{"compound": "tetragonal MnPtNi6", "space_group": "P4/mmm", "method": "DFT (PBEsol)", "mean density of states in a window of roughly ±0.2 eV centred on E_F [states/eV per atom]": 1.532, "spin polarization near E_F [%]": -34.13, "max. atomic spin moment m_s [μB]": 2.984}
{"compound": "trigonal GaAl2H9", "space_group": "P-3m1", "method": "revPBE", "remark": "doubtful", "mean density of states in a window of roughly ±0.4 eV centred on E_F [states/eV per atom]": 0.036}
{"compound": "rhombohedral Ga5AlAs6", "space_group": "R3", "method": "r2SCAN meta-GGA", "E_f [eV atom⁻¹]": -0.48}
{"compound": "orthorhombic TiNiSi2", "space_group": "Pmn2_1", "method": "DFT (PBEsol)", "unit-cell parameter a [Å]": 3.784, "cell parameter along the b axis [Å]": 5.434, "unit-cell edge length c [Å]": 4.940, "ρ [g/cm3]": 5.320, "mean nearest-neighbour (NN) spacing [Å]": 2.399, "shortest Ni–neighbor distance in the first coordination shell [Å]": 2.344}
{"compound": "trigonal InAuSb2", "space_group": "P3m1", "method": "PET-MAD-S 1.6 (machine-learned potential)", "E_f [eV atom⁻¹]": 0.03}
{"compound": "monoclinic ordered Ga0.75Al0.25P", "space_group": "Cm", "system": "+1.5% biaxial strain parallel to (001)", "method": "MACE-MPA-0 (machine-learned potential)", "strain energy [meV per atom]": 4.299, "mean in-plane stress σ_∥ (positive = tensile) [GPa]": 2.164}
{"compound": "orthorhombic La2Co3", "space_group": "Cmce", "system": "uniaxially strained by +1% along [100]", "method": "MACE-MPA-0 (machine-learned potential)", "mean atomic volume [A^3/atom]": 19.3, "experiment": "unstrained La2Co3 (Cmce): volume 19.59 Å³/atom (diffraction)"}
{"compound": "Janus SnSSe", "space_group": "P3m1", "system": "at 4 GPa", "method": "PBE+D3(BJ)", "remark": "doubtful", "mean electronic dielectric constant ε_∞": 12.69}
{"compound": "monoclinic ScGa3O6", "space_group": "Cm", "method": "DFT (PBEsol)", "ρ [g/cm3]": 5.205, "mean nearest-neighbour (NN) spacing [Å]": 1.879, "unit-cell parameter a [Å]": 12.54, "cell parameter along the b axis [Å]": 3.109, "unit-cell edge length c [Å]": 5.884, "β angle of the conventional unit cell [deg]": 103.2}
{"compound": "NbW2Mo2Si10", "space_group": "Fmmm", "system": "-0.8% biaxial strain in the (100) plane", "method": "PET-OMAD-S (machine-learned potential)", "mean atomic volume [A^3/atom]": 13.4}
{"compound": "vacancy-ordered double perovskite rubidium hexachlorostannate(IV)", "method": "GW (G0W0@PBE)", "calculated bandgap [eV]": 5.03, "experiment": "optical gap 4.42 eV (powder, diffuse reflectance)"}
{"compound": "BaPbZr2O6", "space_group": "Fm-3m", "method": "r2SCAN meta-GGA", "remark": "without LO-TO splitting", "maximum zone-center phonon frequency (no LO-TO splitting) [1/cm]": 820}
{"compound": "tetragonal HfZrSi2O8", "space_group": "I-4m2", "system": "uniaxially strained by -2.4% along [100]", "method": "DFT-LDA", "calculated bandgap [eV]": 4.84}
{"compound": "orthorhombic SrFePt", "space_group": "Imma", "method": "DFT (PBE)", "remark": "doubtful: it includes the strain energy of another functional's geometry", "E_f [eV atom⁻¹]": -0.25}
{"compound": "rhombohedral ordered Ge0.2Si0.8C", "space_group": "R3m", "method": "DFT (PBE)", "E_f [eV atom⁻¹]": -0.13}
{"compound": "trigonal barium nickel tantalate (Ba3NiTa2O9)", "space_group": "P-3m1", "method": "LDA+U", "max. atomic spin moment m_s [μB]": 1.792}